Simulation summary

* MnB2 [P6/mmm], neutral C interstitial, 24-atom cell: PBE (remark: not the ground state) DOS within ~0.4 eV of EF 0.434 states/eV per atom, spin polarization near EF -1.36 %, cell spin magnetic moment 12.16 μB, maximum atom-resolved spin moment 1.947 μB
* zirconium carbide Zr3C2 [#167]: SevenNet-l3i5 (machine-learned potential) E_f -0.72 eV per atom
* potassium iron arsenide KFe2As2 [#139]: PBE a 3.731 Å, length of lattice vector c 14.28 Å, theoretical density 5.021 g/cc, mean nearest-neighbour (NN) spacing 2.555 Å, minimum interatomic distance 2.342 Å [experiment: a = 3.825, c = 13.785 Å (1.7 K, neutron powder diffraction)]
* 1T-FeCl2 [P-3m1], sheet, 4 layers: PW91 magnetic moment per atom 1.33 Bohr magnetons per atom
* indium aluminum gallium oxide In2AlGaO6 [#6]: PBE average bond length from Al to its 5 closest atoms 1.897 Å, average bond length from Ga to its 5 closest atoms 1.962 Å
* lithium copper sulfide LiCuS [#194]: r2SCAN E_f -0.81 eV per atom
* A15 Ti3Au, Au-site Cu (CuAu), 1 out of 8: WC DOS within ~0.4 eV of EF 1.158 states/eV per atom
* B4N2PAs (11-20) surface [#156], 5.9-Å-thick slab: r2SCAN (remark: doubtful: the cells may differ in a second way, such as a distortion that only some of them made, so their differences needn't come from the stated change) electron affinity (EA) 3.83 eV
* zirconium molybdenum nitride ZrMoN2 [#187], neutral N monovacancy (VN) (next to 3 Mo and 2 Zr), supercell size: 32 atoms: PBEsol DOS within ~0.4 eV of EF 0.450 states/eV per atom
* CdTeMoO6 [P-421m], sheet, 2 layers: r2SCAN+D3(BJ) ionization energy 8.30 eV
* Ga2NAs (11-20) surface [#160], 3.6-Å-thick slab: PBE electron affinity (EA) 3.09 eV
* LiSbTe2 [#113]: PBEsol (remark: without LO-TO splitting) highest phonon wavenumber at q = 0 (without LO–TO splitting) 306 cm-1
* NbAs2 [C2/m], (100) surface, 12.2 Å film: revPBE work function 4.38 eV
* Ge, neutral Cu interstitial (Cu_i), supercell size: 32 atoms: LDA theoretical electronic gap between occupied and empty levels 0.000 eV
* Si2CGe (11-20) surface [#156], 7.0-Å-thick slab: PBEsol (remark: doubtful) work function 4.90 eV
* ordered Sn0.5Si0.5O2 [#20]: PBEsol a 7.230 Å, lattice constant b 7.252 Å, length of lattice vector c 7.477 Å, theoretical density 3.572 g/cc, mean nearest-neighbour (NN) spacing 1.685 Å, average bond length from Sn to its 4 closest atoms 1.942 Å
* Ag2Cr3Se4S2Te [P3]: PBEsol E_f -0.36 eV per atom
* zincblende Si0.5Ge0.5: PBEsol0 theoretical bandgap energy 1.70 eV [experiment: Si0.5Ge0.5 (alloy, amorphous): optical gap = 1.43 eV (film, hydrogenated a-Si,Ge:H, about 50 at.% Ge, magnetron sputtered, Tauc plot)]
* intermetallic AuAlGa (110) surface [#216], 10.6-Å-thick slab: r2SCAN+D3(BJ) DOS within ~0.2 eV of EF 0.316 states/eV per atom
* cobalt nickel silicide CoNi2Si6 [#164], (11-20) surface plane, 3.8-Å-thick slab: PBE (remark: doubtful: it includes the strain energy of another functional's geometry) surface energy per unit area 1.44 J/m2
* indium telluride InTe [#194], (10-10) surface plane, 7.5-Å-thick slab: MACE-MPA-0 (machine-learned potential) surface energy per unit area 0.16 J/m2
* hafnium titanium niobium nitride HfTiNbN3 [#44]: PBEsol DOS within ~0.4 eV of EF 0.376 states/eV per atom
* Ta3Ge5Si (001) surface [#5], 20.1-Å-thick slab: PET-OMat-S (machine-learned potential) surface energy per unit area 1.41 J/m2
* HfSnS3Se [#8]: rev-vdW-DF2 theoretical bandgap energy 0.00 eV